## L10 NiFe in P4/mmm
DFT-PBEsol results
volume per atom: 10.8 Å^3/atom
observed: volume = 11.49 Å³/atom (diffraction)

## NbMoCN in R3m
DFT-PBE results
lattice parameter a: 3.136 Å
lattice parameter c: 15.34 Å

## FeMo2 (11-20) in P-3m1, 10.9 Å film
PW91 results
remark: doubtful: it includes the strain energy of another functional's geometry
surface energy: 2.63 J m-2

## SnGe3Te4 in Cm, neutral Ge interstitial, 24-atom cell, from the pure elements
DFT-r2SCAN results
remark: doubtful: it includes the strain energy of another functional's geometry
formation energy: 2.74 eV

## WMoSi4 in Cmmm
SevenNet-l3i5 (machine-learned potential) results
volume per atom: 13.6 Å^3/atom

## orthorhombic BaSi2, Ga on the Si site (Ga_Si) (site 1 of 3), 1 in 16
DFT-PBE results
remark: doubtful: the moment doesn't fit the electron count, so bands are partly filled on this k-mesh
net spin magnetisation per cell: 0.667 μB
maximum site-projected spin moment: 0.047 μB

## GaVC2 (11-20) in P3m1, 8.4 Å film
DFT-PBEsol results
mean NN distance: 1.869 Å
extent of the slab's atomic coordinates along the surface normal: 7.390 Å
closest atom–atom distance: 1.403 Å

## Cs2Al2As2O7 in Imm2
LAK results
calculated electronic band gap: 3.93 eV

## TiTa2VO8 in P2/m
PET-OMat-S (machine-learned potential) results
compression modulus: 179 GPa

## monoclinic Ga2O3 (100), 17.9 Å film
HSE06@PBE results
calculated electronic band gap: 3.94 eV
observed: bulk Ga2O3 (β, C2/m): optical gap = 4.7 eV (single crystal, (100) face, UV transmission)

## Ta2O5 (010) in Pmmn, 19.7 Å film
DFT-PBE results
calculated electronic band gap: 1.06 eV
observed: bulk Ta2O5 (phase not stated): band gap = 3.9 eV

## In2AlGaS2Se2 in Pm
MACE-MPA-0+D3(BJ) (machine-learned potential) results
volume per atom: 25.8 Å^3/atom

## Ti3Mo3C2N4 in P3m1, O on the N site (O_N) (site 1 of 4), 25% O
DFT-r2SCAN results
mean density of states in a window of roughly ±0.4 eV centred on EF: 0.491 states/eV per atom

## SnGe2Sb6S3Te9 in Cm
optB88-vdW results
remark: doubtful: it includes the strain energy of another functional's geometry
ΔEf: -0.21 eV per atom

## TiGeO4 (010) in Cmmm, 12.9 Å film
DFT-PBEsol results
surface energy: 0.92 J m-2

## TaW3S6Te2 in P3m1, I substituting for Te (9-fold site), 1 in 6
DFT-PBEsol results
remark: doubtful
mean density of states in a window of roughly ±0.4 eV centred on EF: 0.177 states/eV per atom

## BiSbTe3, Sn on the Bi site (Sn_Bi) in a sheet, 1 in 4
DFT-PBE results
remark: doubtful: the moment doesn't fit the electron count, so bands are partly filled on this k-mesh
net spin magnetisation per cell: 0.777 μB
maximum site-projected spin moment: 0.098 μB

## InSbTe3, Bi on the Te site (Bi_Te) (next to 3 In and 3 Sb) in a sheet, 1 in 12
PET-OMAD-S (machine-learned potential) results
ΔE_sub: 0.92 eV

## TiMoS4 in P-6m2, neutral vacant Mo site (Va_Mo), 24-atom cell
GFN1-xTB (tight binding) results
remark: doubtful: it relaxed to a cell whose proportions differ from the given one's by over 8%
mean density of states in a window of roughly ±0.4 eV centred on EF: 0.637 states/eV per atom

## Si2CGe (11-20) in P3m1, 5.2 Å film
DFT-PBE results
surface energy: 0.55 J m-2

## Cd2ZnCl6 in C2/m
GLLB-SC results
average electron effective mass: 0.44 m₀

## zinc-blende ZnS in F-43m, (110) surface, 3.8 Å film
DFT-PBE results
remark: doubtful: it includes the strain energy of another functional's geometry
surface energy: 0.31 J m-2

## ferroelectric LiTaO3 (11-20) in R3c, 5.1 Å film
DFT-PBE results
surface energy: 1.05 J m-2

## NaCl-type AlAs (001), 7.9 Å film
r2SCAN+D4 results
mean density of states in a window of roughly ±0.2 eV centred on EF: 0.489 states/eV per atom

## Si3GeSn2 in Imm2
DFT-PBE results
remark: doubtful
mean density of states in a window of roughly ±0.2 eV centred on EF: 0.051 states/eV per atom

## Cs2NaBr3 in P-3m1
HSE06@PBE results
calculated electronic band gap: 5.21 eV

## Na3LiI4 in Pm-3m
LDA (VWN) results
remark: doubtful: it includes the strain energy of another functional's geometry
enthalpy of mixing ΔH_mix from the Fm-3m end members NaI and LiI: 15.72 meV per atom

## Sn2GeSe6 in C2/m, 2D sheet, 1 layer
SCAN results
electron affinity χ: 5.49 eV

## NbSiC2 (11-20) in R3m, 9.6 Å film
DFT-PBEsol results
mean NN distance: 1.907 Å
extent of the slab's atomic coordinates along the surface normal: 8.132 Å
closest atom–atom distance: 1.810 Å

## Hf2ZrSe6 in C2/m
MACE-MPA-0+D3(BJ) (machine-learned potential) results
ΔEf: -1.37 eV per atom

## LaBi2 in Cmce, Zr on the La site (Zr_La), 1 in 8
rev-vdW-DF2 results
mean density of states in a window of roughly ±0.4 eV centred on EF: 0.423 states/eV per atom

## Si4Ge3Sn in P3m1, P on the Sn site (P_Sn), 1 in 4
DFT-r2SCAN results
mean density of states in a window of roughly ±0.4 eV centred on EF: 0.132 states/eV per atom